DFT results

trigonal Cr5VC4 (P-3m1, trigonal) by DFT-PBE (remark: doubtful: it includes the strain energy of another functional's geometry) → formation enthalpy -0.04 eV atom⁻¹
beta-trisilicon tetranitride by CHGNet 0.3.0 (machine-learned potential) → lowest optical phonon frequency at Γ (imaginary shown as negative) 138.8 1/cm
orthorhombic Mo2GeSi3 (Aem2, orthorhombic) by DFT-PBEsol → electronic density of states near the Fermi level (within about 0.4 eV) 0.140 states/eV per atom
WC-type MoN (P-6m2) by vdW-DF-cx → lowest optical phonon frequency at Γ (imaginary shown as negative) 507.6 1/cm
orthorhombic Ba4Ti2PtO10 (Cmce, orthorhombic) by DFT-PBE → calculated smallest direct gap 2.045 eV
WMoO6, sheet, -0.8% biaxial strain in its plane by DFT-PBEsol (remark: doubtful) → vacuum work function 8.71 eV
tetragonal Al2NP (P-4m2, tetragonal), +2.4% biaxial strain parallel to (110), zero out-of-plane strain by DFT-PBE (remark: without LO-TO splitting) → top zone-centre optical mode 474 1/cm
monoclinic Nb2VRe (P2/m, monoclinic) by rev-vdW-DF2 → electronic density of states near the Fermi level (within about 0.2 eV) 0.744 states/eV per atom, average Fermi velocity 5.139 10⁵ m/s
rock-salt stannous selenide, uniaxial [001] strain of -1.5% by DFT-r2SCAN → calculated Eg 0.00 eV [experiment: unstrained SnSe (Pnma): band gap 0.9 eV (indirect)]
orthorhombic Ti2N2O (Cmc2_1, orthorhombic) by DFT-HSE06 → calculated smallest direct gap 3.376 eV
Ge2CO2 (I-4m2) by SevenNet-l3i5+D3(BJ) (machine-learned potential) (remark: doubtful: it relaxed to a cell whose proportions differ from the given one's by over 8%) → second-order elastic constant C44 5.50 GPa
orthorhombic nickel monosilicide (Pnma, orthorhombic), biaxial ε∥ = -3%, (010) plane by DFT-PBEsol → lattice parameter along the a axis 4.929 Å, lattice parameter b 3.498 Å, lattice parameter c 5.341 Å, crystallographic density Dx 6.259 g/cm^3, mean nearest-neighbor separation 2.256 Å, shortest Ni–neighbor distance in the first coordination shell 2.256 Å [experiment: NiSi (orthorhombic Pnma): a = 5.186, b = 3.331 Å (Pnma setting, powder XRD, on the paper's own axes); unstrained NiSi (B31 (MnP type), Pnma): density 5.86 g/cm³]